First-principles data

CuSi15N32 (R-3) / r²SCAN (remark: the magnetic order is undecided) / largest atomic magnetic moment 0.44 μ_B / magnetisation μ$_{0M}$ 0.03 T / energy gain of the FM state over the most stable alternative spin configuration 3 meV per magnetic atom
K$_2$AsP$_2$ (Fmmm, orthorhombic) / r²SCAN / splitting between the spin-up and spin-down conduction band minima 0.00 eV / energy of the next band above the CBM at the same k-point, relative to the CBM 0.41 eV / closest approach in energy of the top valence band to the next lower band around the VBM 0.90 eV / hole effective mass in the lightest direction 0.47 mₑ / effective hole mass m$_h$* along the direction of largest mass 2.19 mₑ / depth of the highest opposite-spin valence state below the valence band maximum 0.00 eV
ZnNiGe$_2$O$_6$ (C2/c, monoclinic), (110)-oriented surface / r²SCAN / surface energy 0.92 J/m2
Dy$_2$Te$_4$SO$_{14}$ (P$\bar{1}$, triclinic) / HSE06+D3 / volume 13.9 A^3/atom; vs experiment: volume 14.26 Å³/atom (100 K, diffraction)
barium rhodium silicide (BaRh$_2$Si$_9$) (C2/c, monoclinic) / r²SCAN / elongation of the equilibrium crystal habit 1.029 / particle flatness (Wulff model) 1.1 / surface area fraction of the dominant form on the equilibrium crystal shape 17 % / mean surface energy of the equilibrium morphology 1.18 J/m2 / energy of formation of a 5 nm nanocrystal -0.231 eV/atom / ECS sphericity 0.96
post-perovskite magnesium metagermanate / HSE06 / calculated bandgap 4.70 eV; vs experiment: MgGeO3 (Pbca): optical gap 5.68 eV (polycrystal, 295 K, diffuse reflectance)
ZnAlAsSe (R3m, rhombohedral) / r²SCAN / donor level depth E$_C$ − E$_D$ (hydrogenic model) 20.7 meV / donor Bohr radius 34.9 Å / ε$_{static}$ (point-charge screening) 10.0
CaBiO$_2$Cl (P2$_1$/m, monoclinic), gap: G0W0, wavelength: 589, thickness: 500 / r2SCAN with spin-orbit coupling, by independent particles and with the shift to G0W0's gap, at long wavelengths / zero-frequency IPA refractive index n(0) including spin–orbit interaction 1.92 / Δn(ω→0) (IPA+SOC) 0.109
PtGeSe (Pca2$_1$, orthorhombic) / the study of doping limits (r2SCAN+rVV10, against HSE06's band edges) / n-type pinning energy below the CBM -0.88 eV / p-type doping limit above the VBM -0.47 eV
hafnium vanadium germanide (HfVGe) (I4/mmm, tetragonal), (110)-oriented surface / r²SCAN / work function Φ 4.08 eV
Ac2SnI2 (R-3m) / the study of doping limits (r2SCAN+rVV10, against HSE06's band edges) / n-type pinning energy below the CBM -1.46 eV / p-type doping limit above the VBM 0.17 eV / larger of the n-type and p-type doping limits 0.17 eV
BaCa$_2$Au$_4$ intermetallic (Immm, orthorhombic), (112)-oriented surface / RPBE / RPBE ΔE$_{ads}$(*H) 0.05 eV